## Sc4N2Te3 [Pnma]
hybrid DFT (HSE06) results
cell parameter a: 6.821 Å
unit cell dimension b: 11.20 Å
c: 10.61 Å
crystallographic density Dx: 4.840 g/cc
average nearest-neighbor distance ⟨dNN⟩: 2.337 Å
shortest bond length from Sc to its first coordination sphere: 2.012 Å

## C7H4BrNS [P21], under 3 GPa pressure
HSE06+D3 results
cell parameter a: 3.684 Å
unit cell dimension b: 9.252 Å
c: 9.005 Å
crystallographic density Dx: 2.327 g/cc
average nearest-neighbor distance ⟨dNN⟩: 1.252 Å
shortest bond length from Br to its first coordination sphere: 1.882 Å

## CsCl-type MnNi
DFT (PBEsol) results
cell parameter a: 2.869 Å
crystallographic density Dx: 7.986 g/cc
average nearest-neighbor distance ⟨dNN⟩: 2.485 Å
shortest bond length from Ni to its first coordination sphere: 2.485 Å
first-shell Ni bond distance (max.): 2.485 Å
experiment: a = 2.98 Å (diffraction)

## NiPd5Ge4 [Pm]
DFT (r2SCAN) results
cell parameter a: 6.559 Å
unit cell dimension b: 3.237 Å
c: 7.332 Å
crystallographic density Dx: 9.402 g/cc
average nearest-neighbor distance ⟨dNN⟩: 2.445 Å
conventional-cell β: 90.93 degrees

## VMo3Se3Te5 [P3m1]
r²SCAN+rVV10 results
cell parameter a: 3.470 Å
c: 27.44 Å
crystallographic density Dx: 7.042 g/cc
average nearest-neighbor distance ⟨dNN⟩: 2.624 Å

## carbon diselenide [Pbcn]
r²SCAN+rVV10 results
cell parameter a: 6.072 Å
unit cell dimension b: 7.937 Å
c: 7.233 Å
crystallographic density Dx: 3.238 g/cc
average nearest-neighbor distance ⟨dNN⟩: 1.692 Å
smallest separation between any carbon atom and another atom: 1.692 Å

## In5AgLa [P4/mmm], (001)-plane biaxial strain: -2.25%
DFT (r2SCAN) results
cell parameter a: 4.764 Å
c: 7.810 Å
crystallographic density Dx: 7.689 g/cc
average nearest-neighbor distance ⟨dNN⟩: 2.992 Å
shortest bond length from Ag to its first coordination sphere: 2.856 Å
first-shell Ag bond distance (max.): 2.856 Å

## Mn3BaO4 [Cmmm]
DFT (r2SCAN) results
cell parameter a: 5.636 Å
unit cell dimension b: 11.39 Å
c: 3.835 Å
crystallographic density Dx: 4.939 g/cc
average nearest-neighbor distance ⟨dNN⟩: 2.069 Å

## hafnium tetrachloride [P2/c], (001)-plane biaxial strain: -1%
rev-vdW-DF2 results
cell parameter a: 6.225 Å
unit cell dimension b: 7.279 Å
c: 6.184 Å
crystallographic density Dx: 3.996 g/cc
average nearest-neighbor distance ⟨dNN⟩: 2.380 Å
shortest bond length from Cl to its first coordination sphere: 2.312 Å
experiment: HfCl4 (P2/c): a = 6.327, b = 7.377, c = 6.2 Å (diffraction, on the paper's own axes); unstrained HfCl4 (P2/c): density = 3.9 g/cm³

## Mo4SeTe7 [P3m1], -2.4% biaxial strain in the (0001) plane
r²SCAN+rVV10 results
cell parameter a: 3.431 Å
c: 28.49 Å
crystallographic density Dx: 7.752 g/cc
average nearest-neighbor distance ⟨dNN⟩: 2.679 Å
shortest bond length from Te to its first coordination sphere: 2.703 Å
first-shell Te bond distance (max.): 2.712 Å

## GeSnTe2 [P4/mmm]
DFT (r2SCAN) results
cell parameter a: 4.371 Å
c: 6.180 Å
crystallographic density Dx: 6.279 g/cc
average nearest-neighbor distance ⟨dNN⟩: 3.090 Å
shortest bond length from Te to its first coordination sphere: 3.090 Å
first-shell Te bond distance (max.): 3.091 Å

## Pb3Au2 [P63/mmc], (0001)-plane biaxial strain: +0.5%
DFT (r2SCAN) results
cell parameter a: 4.778 Å
c: 13.72 Å
crystallographic density Dx: 12.43 g/cc
average nearest-neighbor distance ⟨dNN⟩: 2.934 Å
shortest bond length from Au to its first coordination sphere: 2.854 Å
first-shell Au bond distance (max.): 3.106 Å

## zirconium disulfide [P63mc], (0001)-plane biaxial strain: -1%
HSE06+D3 results
cell parameter a: 3.626 Å
c: 12.19 Å
crystallographic density Dx: 3.718 g/cc
average nearest-neighbor distance ⟨dNN⟩: 2.548 Å
shortest bond length from Zr to its first coordination sphere: 2.548 Å
first-shell Zr bond distance (max.): 2.549 Å
experiment: unstrained ZrS2 (phase not stated): density = 3.87 g/cm³ (hexagonal)

## ZrCu [Cm], -3% uniaxial deformation along [001]
DFT (r2SCAN) results
cell parameter a: 6.630 Å
unit cell dimension b: 8.312 Å
c: 5.116 Å
crystallographic density Dx: 7.437 g/cc
average nearest-neighbor distance ⟨dNN⟩: 2.623 Å
shortest bond length from Zr to its first coordination sphere: 2.614 Å
experiment: unstrained ZrCu (amorphous, metallic glass): density = 7.33 g/cm³

## MgZrTe2 [P63/mmc], at 1 GPa
hybrid DFT (HSE06) results
cell parameter a: 4.017 Å
c: 14.06 Å
crystallographic density Dx: 6.265 g/cc
average nearest-neighbor distance ⟨dNN⟩: 2.900 Å
shortest bond length from Zr to its first coordination sphere: 2.930 Å
first-shell Zr bond distance (max.): 2.930 Å

## C12H12Br2Cl2AuN2 [P-1], -1.2% uniaxial strain along [100]
r²SCAN+D3(BJ) results
cell parameter a: 6.231 Å
unit cell dimension b: 7.290 Å
c: 9.596 Å
crystallographic density Dx: 2.672 g/cc
average nearest-neighbor distance ⟨dNN⟩: 1.312 Å
shortest bond length from Cl to its first coordination sphere: 1.720 Å

## TaMoS2Se2 [P-6m2], (0001)-plane biaxial strain: -1.6%
r²SCAN+D3(BJ) results
cell parameter a: 3.258 Å
c: 12.66 Å
crystallographic density Dx: 7.117 g/cc
average nearest-neighbor distance ⟨dNN⟩: 2.484 Å
shortest bond length from Ta to its first coordination sphere: 2.452 Å
first-shell Ta bond distance (max.): 2.452 Å

## CuScP2Se6 [P-31c]
r²SCAN+D3(BJ) results
cell parameter a: 6.334 Å
c: 13.26 Å
crystallographic density Dx: 4.643 g/cc
average nearest-neighbor distance ⟨dNN⟩: 2.292 Å

## MnB2GeO6 [R-3], treated as non-magnetic
DFT (r2SCAN) results
cell parameter a: 4.542 Å
c: 14.12 Å
crystallographic density Dx: 4.843 g/cc
average nearest-neighbor distance ⟨dNN⟩: 1.496 Å

## BiCu2LaO2Se2 [P4mm]
DFT (PBEsol) results
cell parameter a: 3.964 Å
c: 8.728 Å
crystallographic density Dx: 8.049 g/cc
average nearest-neighbor distance ⟨dNN⟩: 2.397 Å

## AlMo2N [P63/mmc], (11-20)-plane biaxial strain: +2%
DFT (r2SCAN) results
cell parameter a: 2.864 Å
c: 14.96 Å
crystallographic density Dx: 7.421 g/cc
average nearest-neighbor distance ⟨dNN⟩: 2.315 Å
shortest bond length from N to its first coordination sphere: 2.158 Å
first-shell N bond distance (max.): 2.186 Å

## SnPb4STe4 [R-3m]
DFT (r2SCAN) results
cell parameter a: 4.518 Å
c: 55.27 Å
crystallographic density Dx: 7.597 g/cc
average nearest-neighbor distance ⟨dNN⟩: 3.166 Å

## magnesium titanate [P4mm]
DFT (r2SCAN) results
cell parameter a: 3.694 Å
c: 4.539 Å
crystallographic density Dx: 3.222 g/cc
average nearest-neighbor distance ⟨dNN⟩: 1.878 Å
experiment: MgTiO3 (hexagonal, R-3): density = 3.85 g/cm³ (298 K)

## TiZrN2 [C2]
DFT (r2SCAN) results
cell parameter a: 10.85 Å
unit cell dimension b: 6.278 Å
c: 5.410 Å
crystallographic density Dx: 6.387 g/cc
average nearest-neighbor distance ⟨dNN⟩: 2.158 Å
conventional-cell β: 109.4 degrees

## C6H16Al2Cl4N2 [P-1], under 1.5 GPa pressure
r²SCAN+D3(BJ) results
cell parameter a: 6.467 Å
unit cell dimension b: 7.029 Å
c: 7.804 Å
crystallographic density Dx: 1.698 g/cc
average nearest-neighbor distance ⟨dNN⟩: 1.307 Å
shortest bond length from Cl to its first coordination sphere: 2.108 Å

## AgBa2B2O6 [C2/m]
DFT (r2SCAN) results
cell parameter a: 10.58 Å
unit cell dimension b: 5.180 Å
c: 6.351 Å
crystallographic density Dx: 5.280 g/cc
average nearest-neighbor distance ⟨dNN⟩: 1.680 Å
conventional-cell β: 115.3 degrees

## carbon dioxide [Pnma]
r²SCAN+D3(BJ) results
remark: doubtful
cell parameter a: 9.052 Å
unit cell dimension b: 5.091 Å

## AlFe4Co8Si3 [Pm-3m]
DFT (PBEsol) results
cell parameter a: 5.566 Å
crystallographic density Dx: 7.763 g/cc
average nearest-neighbor distance ⟨dNN⟩: 2.394 Å
shortest bond length from Fe to its first coordination sphere: 2.379 Å
first-shell Fe bond distance (max.): 2.421 Å

## Al2Ga2Lu [I4/mmm], (001)-plane biaxial strain: -1%
DFT (r2SCAN) results
cell parameter a: 4.018 Å
crystallographic density Dx: 6.758 g/cc
average nearest-neighbor distance ⟨dNN⟩: 2.607 Å
shortest bond length from Ga to its first coordination sphere: 2.407 Å
first-shell Ga bond distance (max.): 2.568 Å
perpendicular strain ε⊥ along the (001) normal: 0.860 %

## MnNi3Y2Ge4 [P-4m2], (001)-plane biaxial strain: -0.8%
DFT (r2SCAN) results
cell parameter a: 4.003 Å
c: 10.09 Å
crystallographic density Dx: 7.180 g/cc
average nearest-neighbor distance ⟨dNN⟩: 2.516 Å
shortest bond length from Y to its first coordination sphere: 3.057 Å
first-shell Y bond distance (max.): 3.286 Å

## PdPtCu2O4 [P2/m], -3% uniaxial strain along [001]
DFT (r2SCAN) results
remark: doubtful: two programs disagree under PBEsol
cell parameter a: 5.264 Å
unit cell dimension b: 2.859 Å

## NbZr3Se6Te2 [P3m1]
r²SCAN+D3(BJ) results
cell parameter a: 3.689 Å
c: 26.41 Å
crystallographic density Dx: 5.846 g/cc
average nearest-neighbor distance ⟨dNN⟩: 2.712 Å